Q: What does GGA-PBE give for Zr2InS3 (zirconium indium sulfide) [P-3m1, trigonal] (+1.6% equibiaxial strain in (10-10))?
A: The atomic volume is 23 Å³ per atom.

Task: estimate the GFN1-xTB (tight binding) result for HfTi3O8 [P2/m] (-1.5% biaxial strain in the (001) plane, other dimensions held).
Answer: average electron effective mass 1.34 m_e

Q: What does SevenNet-l3i5 (machine-learned potential) give for AlCu [P4/mmm] (remark: doubtful: it relaxed to a cell whose proportions differ from the given one's by over 8%)?
A: The atomic volume is 13 Å³ per atom.
As measured, AlCu (C2/m) has a volume of 14.03 Å³/atom (diffraction).

Task: estimate the GGA-PBE result for Ta3Nb5N8 [Imm2] (+2.4% uniaxial strain along [001]).
Answer: cell parameter a 2.959 angstrom, lattice parameter b 22.26 angstrom, lattice parameter c 5.281 angstrom, mass density 10.69 g cm⁻³, mean nearest-neighbor separation 2.211 angstrom and shortest Nb–X distance (X in the first shell) 2.217 angstrom

Q: What does vdW-DF-cx give for SrPbTi2O6 [P4/mmm]?
A: The theoretical minimum direct energy gap is 2.039 eV.

Task: estimate the HSE06 hybrid DFT result for SnSi3O8 [Immm] (-3% biaxial strain in the (010) plane).
Answer: theoretical minimum direct energy gap 6.293 eV

Task: estimate the AM05 result for PbCdSeTe [R3m, rhombohedral] (under uniaxial strain of -1.6% in the [0001] direction).
Answer: atomic volume 28 Å³ per atom

Task: estimate the GGA-PBE result for ordered Mg0.5Zn0.5O [R-3m, rhombohedral] (under uniaxial strain of +4.5% in the [0001] direction).
Answer: theoretical band gap 2.1 eV
When Mg0.5Zn0.5O (alloy) is measured, the band gap is 4.5 eV (film, metastable solid solution).

Q: What does r2SCAN meta-GGA give for EuIn2Si2 (europium indium silicide) [P4mm, tetragonal] (under uniaxial strain of +2.4% in the [001] direction)?
A: The net magnetic moment μ is 1.4 μB per atom.

Q: What does GGA-PBE give for intermetallic MnGa4 [Im-3m, cubic] (+1.2% equibiaxial strain in (001))?
A: The highest spin moment of any atom is 1.448 μ_B.
Experimentally, MnGa4 (Im-3m) has an ordered moment of 0.8 μB (for Mn, at 1.5 K, by neutron powder diffraction, on a polycrystal).

Task: estimate the GGA-PBEsol result for Li2NbAsO6 [R3] (-1.5% uniaxial strain along [0001]).
Answer: strain energy per atom 1.077 meV/atom and uniaxial stress σ (positive in tension) -1.862 GPa

Q: What does EAM (force field) give for intermetallic CuMo3 [R-3m, rhombohedral] (remark: doubtful: it relaxed to a cell whose proportions differ from the given one's by over 8%; without LO-TO splitting)?
A: The highest Γ-point phonon frequency is 205 cm^-1.